Calculations on hafnium molybdenum carbide (Hf2MoC3) [P-3m1, no. 164] with PBEsol yield a lowest q = 0 optical phonon frequency ν_opt (minus sign if imaginary) of 116.9 cm^-1.

Calculations on the Pt-Cd-Ag compound Pt6CdAg3 [Pm, no. 6] ((010) biaxial strain, ε = +0.75%) with PET-OMAD-S (machine-learned potential) yield an E(ε) − E(0) of 1.650 meV atom⁻¹ and an average of the two in-plane principal stresses (tension taken as positive) of 2.278 GPa.

With HSE12s, we obtain for 1T-palladium diselenide a calculated bandgap energy of 0.0 eV. When PdSe2 (Pbca) is measured, the band gap is 0.4 eV (powder, resistivity).

Calculations on molybdenum dinitride [P-6m2, no. 187] ((0001) biaxial strain, ε = -1%) with rVV10 yield a cell volume per atom of 10 Å³ per atom.

Calculations on Cd3SeTe2 [P-3m1, no. 164] with PBEsol yield a cell volume per atom of 25 Å³ per atom.

With r2SCAN+SOC, we obtain for In2Al4P3As3 [P3m1, no. 156] (remark: doubtful: it includes the strain energy of another functional's geometry) a formation energy per atom of -0.6 eV per atom.

Calculations on the Ti-Ta-Ag-Al compound TiTaAgAl5 [P4/mmm, no. 123] with HSE06 yield an average DOS within approximately ±0.2 eV of the Fermi level of 0.499 states/eV per atom.

With optPBE-vdW, we obtain for lithium lanthanum oxide (LiLaO2) [R-3m, no. 166] a lowest q = 0 optical phonon frequency ν_opt (minus sign if imaginary) of 162.5 cm^-1.

Calculations on the Ti-Cu compound Ti3Cu2 [I4/mmm, no. 139] with optPBE-vdW yield a K_0 of 121 GPa.

With PBEsol, we obtain for Cd2Hg3S3Se2 [Imm2, no. 44] (+2.4% (001) biaxial strain, out-of-plane dimension fixed) a lowest q = 0 optical phonon frequency ν_opt (minus sign if imaginary) of 24.90 cm^-1.

With HSE06, we obtain for Na2Al2S3Te [C2] a calculated direct band gap of 4.136 eV.

Calculations on YScInGaN4 [Pm] with r²SCAN yield a cell volume per atom of 15 Å³ per atom.